Computed values

We ran DFT-PBEsol on GaAl₂P₂N (space group I4̄m2, tetragonal) and found that its lowest ω_opt(Γ) (< 0 if imaginary) is 103.3 cm-1, its mean phonon thermal conductivity κph at a temperature of 300 K is 25.84 W m⁻¹ K⁻¹, its in-plane (⊥ c) lattice thermal conductivity at 300 K is 30.08 W m⁻¹ K⁻¹, its κph ∥ c at 300 K is 17.36 W m⁻¹ K⁻¹ and its κl,avg (300 K, no isotope scattering) is 26.27 W m⁻¹ K⁻¹.
When MoTaW₂ (space group P4/mmm, tetragonal) is calculated with PET-OMat-S (machine-learned potential), the ΔEf is -0.07 eV per atom.
When Au₂AgIn (space group P3m1, trigonal) is calculated with DFT-r2SCAN, the phonon-limited basal-plane resistivity at 300 K is 15.76 μΩ·cm, the ρph(300 K) along c is 13.54 μΩ·cm, the λep is 0.544 and the electron mean free path (EMFP) at 300 K is 9.493 nm.
When Ag (space group Fm-3m) (+4.5% shear strain between [001] and [110]) is calculated with DFT-PBEsol, the room-temperature resistivity is 1.6 μΩ·cm. In the lab, unstrained Ag (fcc, Fm-3m) shows a resistivity of 1.6 μΩ cm (293 K).
We ran optB88-vdW on rhombohedral antimony ((0001)-plane biaxial strain: +2%) and found that its elastic strain energy is 6.985 meV/atom and its average in-plane stress (σxx + σyy)/2 (tensile > 0) is 1.708 GPa.
We ran GFN1-xTB (tight binding) on wurtzite BP (space group P63mc) (remark: without LO-TO splitting) and found that its highest Γ-point phonon frequency is 789 cm-1. In the lab, BP (zinc blende, F-43m) shows a highest zone-centre phonon of 794 cm⁻¹ (300 K, Raman scattering).
When Ti₂CuAg (space group P4/mmm, tetragonal) is calculated with EAM (force field), the V/N is 16.3 Å³/atom.
We ran optB86b-vdW on zinc-blende SiGe (pressurized to 2 GPa) and found that its V/N is 21.1 Å³/atom.
We ran HSEsol on GeC (space group R-3m) (+2% uniaxial strain along [1-100]) and found that its calculated minimum direct band gap is 2.245 eV.
When rock-salt NaBr (space group Fm-3m) is calculated with GW (G0W0 from PBE), the calculated minimum direct band gap is 6.821 eV. Measurements on it find a band gap of 7.5 eV (rock-salt, approximate).
We ran DFT-PBEsol on B2 ruthenium aluminide (space group Pm3̄m, cubic) ((001)-plane biaxial strain: +0.8%) and found that its V/N is 13.3 Å³/atom. Experiment gives unstrained RuAl (Pm-3m) a volume of 13.39 Å³/atom (diffraction).
When RhTa₃ (space group Pm3̄m, cubic) is calculated with optB88-vdW, the V/N is 17.2 Å³/atom.